Computed values

N<sub>4</sub>NbO<sub>4</sub>Ta<sub>3</sub> [Cm], -1% biaxial strain parallel to (100) by r²SCAN → strain energy 3.135 meV atom⁻¹, avg. in-plane stress (+ = tension) -3.522 GPa
CdNiCl4 [C2/m] by LDA → lowest zone-center optical phonon frequency (negative if imaginary) 80.07 cm⁻¹
β-quartz silica, shear strain of +1.2% between the [0001] and [11-20] directions by Tersoff (force field) → strain energy -0.195 meV atom⁻¹, τ -0.251 GPa
bismuth telluride, isolated sheet, in-plane ε<sub>xx</sub> = ε<sub>yy</sub> = +1% by PBE0@PBE → theoretical E<sub>gap</sub> 1.92 eV
Cu<sub>2</sub>SSe [P3m1], [11-20] axis strained by -1.5%, remaining dimensions unchanged by rev-vdW-DF2 → average nearest-neighbour interatomic distance 2.281 Å, shortest Se nearest-neighbour distance 2.273 Å, distance from selenium to the furthest atom in its first coordination sphere 2.407 Å
cubic double perovskite Ba<sub>2</sub>BiO<sub>6</sub>Ta by HSE06@PBE → theoretical smallest valence-to-conduction band gap at the same k-point 3.850 eV; vs experiment: Ba2BiO6Ta (R-3): band gap = 3.2 eV (film, 40 nm, optical absorption)
AgCl<sub>2</sub>Na [P4/mmm] by LDA → theoretical E<sub>gap</sub> 1.03 eV
AlAuIP [R3m], in the unit cell of AuAlPBr by PBE+D3(BJ) → theoretical E<sub>gap</sub> 0.00 eV
InAg3O2 [Pmma] by revPBE → density of states within about 0.4 eV of the Fermi energy 0.177 states/eV per atom
Hf<sub>2</sub>O<sub>8</sub>TaZr [Pmm2] by MS2 (remark: doubtful) → density of states within about 0.4 eV of the Fermi energy 0.286 states/eV per atom
Ge<sub>3</sub>N<sub>8</sub>Zr<sub>3</sub> [R3] by PBE (remark: doubtful) → hole effective mass (harmonic mean over directions) 1.361 m_0
Bi-IV [Cmce] by LDA (remark: doubtful: it includes the strain energy of another functional's geometry) → total energy with respect to the R-3m structure 40.32 meV atom⁻¹
Sc<sub>2</sub>SeTe<sub>2</sub> [R3m] by PBE+D3(BJ) → elastic stiffness coefficient c<sub>13</sub> 16.66 GPa, elastic stiffness coefficient c<sub>33</sub> 51.93 GPa, elastic stiffness coefficient c<sub>44</sub> 14.87 GPa, VRH Poisson's ratio 0.248
AlGaPSb [Pmm2] by PBEsol → a 4.092 Å, cell length b 4.097 Å, unit-cell parameter c 5.807 Å, D<sub>calc</sub> 4.255 g/cm^3, average nearest-neighbour interatomic distance 2.463 Å
Al<sub>3</sub>B<sub>3</sub>N<sub>8</sub>Sc<sub>2</sub> [Pm], at p = 2 GPa by r²SCAN → a 5.428 Å, cell length b 2.994 Å, unit-cell parameter c 9.264 Å, D<sub>calc</sub> 3.478 g/cm^3, average nearest-neighbour interatomic distance 1.716 Å, shortest Sc nearest-neighbour distance 2.000 Å
Cu<sub>3</sub>Zn<sub>2</sub> [R-3m] by PBEsol → volume per atom 12.0 A^3/atom